Within PBE, the (110) surface of NbMnN (space group I41md) (7.4 Å film) is found to have a mean density of states in a window of roughly ±0.2 eV centred on EF of 0.685 states/eV per atom and a DOS spin polarization near EF of -7.83 %.
A (100)-oriented film of BiIn (about 10 Å thick, with arsenic in place of the outermost bismuth) was studied in PBEsol, where its mean density of states in a window of roughly ±0.2 eV centred on EF equals 0.286 states/eV per atom.
Within PBEsol, the RuYMg (010) surface (space group Cmcm) (slab thickness = 13.6 Å) is found to have a mean density of states in a window of roughly ±0.2 eV centred on EF of 0.976 states/eV per atom.
TaVS5 (space group Pmm2) was studied in optB88-vdW, where its mean density of states in a window of roughly ±0.2 eV centred on EF equals 0.295 states/eV per atom.
the TiWO4 (100) surface (space group Imm2) (slab thickness = 8.0 Å) was studied in r2SCAN, where its mean density of states in a window of roughly ±0.2 eV centred on EF equals 0.183 states/eV per atom, its DOS spin polarization near EF equals 96.24 % and its largest atomic spin magnetic moment equals 1.226 μ_B.
MoTaN2 (space group P-3m1) was studied in PBEsol, where its mean density of states in a window of roughly ±0.2 eV centred on EF equals 0.383 states/eV per atom and its average electron speed at the Fermi level equals 6.310 10⁵ m/s.
AlCoRu (space group I4mm) was studied in PBEsol (remark: doubtful), where its mean density of states in a window of roughly ±0.2 eV centred on EF equals 0.817 states/eV per atom.
A (111) film of Ni3Ga (about 8 Å thick, with Si for the outermost Ga) was studied in PBEsol, where its mean density of states in a window of roughly ±0.2 eV centred on EF equals 1.059 states/eV per atom, its DOS spin polarization near EF equals -32.87 % and its largest atomic spin magnetic moment equals 0.187 μ_B.
SnSiGe2 (space group P63mc) was studied in PBE (remark: doubtful), where its mean density of states in a window of roughly ±0.2 eV centred on EF equals 0.037 states/eV per atom.
Within PBE, tetragonal WSi2 (space group I4/mmm) is found to have a mean density of states in a window of roughly ±0.2 eV centred on EF of 0.087 states/eV per atom.
Within r2SCAN, the ordered Ca0.75Sr0.25 (111) surface (space group Pm-3m) (slab thickness = 6.4 Å) is found to have a mean density of states in a window of roughly ±0.2 eV centred on EF of 1.474 states/eV per atom.
1T-PtSe2 was studied in LDA, where its mean density of states in a window of roughly ±0.2 eV centred on EF equals 0.260 states/eV per atom.
Within rSCAN, the (0001) surface of In (space group P63/mmc) (13.6 Å film) (remark: doubtful) is found to have a mean density of states in a window of roughly ±0.2 eV centred on EF of 0.506 states/eV per atom.
the B2 AgMg (110) surface (space group Pm-3m) (slab thickness = 11.6 Å) was studied in LDA, where its mean density of states in a window of roughly ±0.2 eV centred on EF equals 0.343 states/eV per atom.
A nanosheet of FeS (space group P4/nmm) (3-layer stack) was studied in PBE+D3(BJ) (remark: doubtful), where its mean density of states in a window of roughly ±0.2 eV centred on EF equals 0.511 states/eV per atom.
AlB2-type CrB2 (space group P6/mmm) was studied in r2SCAN, where its mean density of states in a window of roughly ±0.2 eV centred on EF equals 0.412 states/eV per atom, its average electron speed at the Fermi level equals 3.643 10⁵ m/s, its DOS spin polarization near EF equals 58.99 % and its largest atomic spin magnetic moment equals 2.017 μ_B. When it is measured, the ordered moment is 0.5 μB (hexagonal C32 (AlB2-type), single crystal, for Cr, neutron scattering).
the CoFe4 (001) surface (space group I4/mmm) (slab thickness = 21.1 Å) was studied in PBEsol (remark: doubtful), where its mean density of states in a window of roughly ±0.2 eV centred on EF equals 0.870 states/eV per atom and its DOS spin polarization near EF equals -29.91 %.
Within PBEsol, the orthorhombic NiMo2B2 (010) surface (slab thickness = 6.7 Å) is found to have a mean density of states in a window of roughly ±0.2 eV centred on EF of 0.461 states/eV per atom.
Within PBE, the (11-20) surface of anti-CdI2-type Ti2O (space group P-3m1) (8.9 Å film) is found to have a mean density of states in a window of roughly ±0.2 eV centred on EF of 0.793 states/eV per atom.
The (010) surface of Pt2GeSi (space group Pmc21) (18.1 Å film) was studied in PBEsol, where its mean density of states in a window of roughly ±0.2 eV centred on EF equals 0.395 states/eV per atom.
the NbMoAs2 (10-10) surface (space group P-3m1) (slab thickness = 5.8 Å) was studied in PBE, where its mean density of states in a window of roughly ±0.2 eV centred on EF equals 0.951 states/eV per atom.
VHfN2 (space group P-6m2) was studied in r2SCAN, where its mean density of states in a window of roughly ±0.2 eV centred on EF equals 0.623 states/eV per atom and its average electron speed at the Fermi level equals 3.814 10⁵ m/s.
Within PBE, the TaTiSi2 (010) surface (space group Immm) (slab thickness = 6.8 Å) is found to have a mean density of states in a window of roughly ±0.2 eV centred on EF of 0.831 states/eV per atom.
the corundum V2O3 (0001) surface (space group R-3c) (slab thickness = 9.5 Å) was studied in PBE, where its mean density of states in a window of roughly ±0.2 eV centred on EF equals 0.493 states/eV per atom, its DOS spin polarization near EF equals 71.55 % and its largest atomic spin magnetic moment equals 2.021 μ_B.
Within PBE, the NbTaTiC3 (010) surface (space group Imm2) (slab thickness = 8.9 Å) is found to have a mean density of states in a window of roughly ±0.2 eV centred on EF of 0.272 states/eV per atom.
the V3CN2 (10-10) surface (space group P-3m1) (slab thickness = 10.1 Å) was studied in LDA, where its mean density of states in a window of roughly ±0.2 eV centred on EF equals 0.753 states/eV per atom.
Within r2SCAN, a (100) film of Ni2GeSi (about 9 Å thick) is found to have a mean density of states in a window of roughly ±0.2 eV centred on EF of 0.334 states/eV per atom.
Within PBE, the PtTiSi2 (010) surface (space group Pmc21) (slab thickness = 4.7 Å) is found to have a mean density of states in a window of roughly ±0.2 eV centred on EF of 0.770 states/eV per atom.
Within LDA, RhRu3 (space group Cmcm) is found to have a mean density of states in a window of roughly ±0.2 eV centred on EF of 1.047 states/eV per atom.
A nanosheet of SnTiSe4 (space group P2/m) (1L) was studied in r2SCAN, where its mean density of states in a window of roughly ±0.2 eV centred on EF equals 0.216 states/eV per atom.
the Al3NiPt (11-20) surface (space group P3m1) (slab thickness = 8.3 Å) was studied in r2SCAN+rVV10, where its mean density of states in a window of roughly ±0.2 eV centred on EF equals 0.313 states/eV per atom.
Within PBEsol, the PdPtSi (100) surface (space group C2/m) (slab thickness = 9.8 Å) is found to have a mean density of states in a window of roughly ±0.2 eV centred on EF of 0.327 states/eV per atom.